{"compound": "Ti8C2N3", "space_group": "C2/m", "system": "at 12 GPa", "method": "GFN1-xTB (tight binding)", "V/N [Å3/atom]": 10.9}
{"compound": "Li₇Rh", "space_group": "Fm3̄m, No. 225", "method": "r2SCAN", "V/N [Å3/atom]": 15.5}
{"compound": "CdO", "space_group": "Fm3̄m, No. 225", "system": "+2.25% uniaxial strain along [001]", "method": "r2SCAN", "V/N [Å3/atom]": 13.3, "experiment": "unstrained CdO (Fm-3m): volume 12.94 Å³/atom (diffraction)"}
{"compound": "Al₂Co₅", "space_group": "R3̄m, No. 166", "method": "PBEsol", "V/N [Å3/atom]": 11.1}
{"compound": "WNb₂HfO₁₀", "space_group": "P4, No. 75", "system": "at 10 GPa", "method": "r2SCAN", "V/N [Å3/atom]": 12.1}
{"compound": "MoP₂", "space_group": "Cmc2₁, No. 36", "system": "at 6 GPa", "method": "HSE06", "V/N [Å3/atom]": 14.0}
{"compound": "FeNaAs₂O₆", "space_group": "R3, No. 146", "method": "PBEsol", "remark": "not the ground state", "V/N [Å3/atom]": 12.3}
{"compound": "rosiaite-type NiSb₂O₆", "space_group": "P3̄1m, No. 162", "system": "at 6 GPa", "method": "r2SCAN", "V/N [Å3/atom]": 10.9}